{"compound": "enargite AsCu3S4", "experiment": "band gap = 1.24 eV", "method": "DFT-HSE06", "calculated bandgap [eV]": 0.94}
{"compound": "CdMgO4Zn2", "space_group": "I-42m, tetragonal", "method": "DFT-r2SCAN", "lattice thermal conductivity along the most conductive direction at room temperature (BTE, r2SCAN) [W m-1 K-1]": 15.40}
{"compound": "GePd3", "space_group": "I4/mcm, tetragonal", "system": "(100) facet", "method": "r²SCAN+rVV10", "work function Φ [eV]": 4.43}
{"compound": "BaBi2Ga", "space_group": "I4/mmm, tetragonal", "method": "DFT-r2SCAN", "mass density [g/cm3]": 7.67, "formation energy ΔE_cp relative to the most competing phases [meV atom⁻¹]": 81, "cohesive energy [eV atom⁻¹]": 2.91, "density of states at the Fermi level [per eV per atom]": 0.32}
{"compound": "BiGaO6Te", "space_group": "P-31c, trigonal", "method": "Meep, on r²SCAN with the gap of HSE06", "metalens zone efficiency at 633 nm [%]": 34.3}
{"compound": "alpha-O5TiY2", "method": "HSE06, on the structure from r²SCAN+rVV10", "ε_∞ (HSE06)": 3.85}
{"compound": "defect chalcopyrite cadmium gallium telluride", "space_group": "I-4, tetragonal", "system": "temperature: 300", "method": "DFT-PBEsol", "κ_L in the highest-conductivity direction (BTE, PBEsol, 300 K) [W m-1 K-1]": 3.06, "κ_l,avg (300 K, isotopically pure, BTE, PBEsol) [W m-1 K-1]": 2.80, "proportion of heat-carrying phonon scattering caused by 4-phonon interactions at room temperature (Peierls-Boltzmann equation, DFT-PBEsol) [%]": 11.5, "thermal-conductivity-weighted median phonon mean free path Λ_50 at room temperature (Boltzmann transport, PBEsol) [nm]": 59.3, "a-axis lattice thermal conductivity at room temperature (BTE, PBEsol) [W m-1 K-1]": 2.61, "lattice thermal conductivity along the b axis at room temperature from the Boltzmann transport equation with PBEsol [W m-1 K-1]": 2.61}
{"compound": "Ca2NdO6Ta", "space_group": "P2_1, monoclinic", "system": "temperature: 300", "method": "Boltzmann equation in r²SCAN", "Tr(κ_L)/3 (r2SCAN, T = 300 K) [W m-1 K-1]": 2.16, "smallest principal value of the lattice thermal conductivity tensor at room temperature from the Boltzmann transport equation with r²SCAN [W m-1 K-1]": 2.07, "ratio of maximum to minimum directional lattice thermal conductivity at room temperature from the Boltzmann transport equation with the r2SCAN functional": 1.08, "mean fractional phonon linewidth at room temperature from r²SCAN Boltzmann transport calculations [%]": 3.87, "relative coherence contribution to the lattice thermal conductivity at room temperature (BTE, r2SCAN) [%]": 25.55}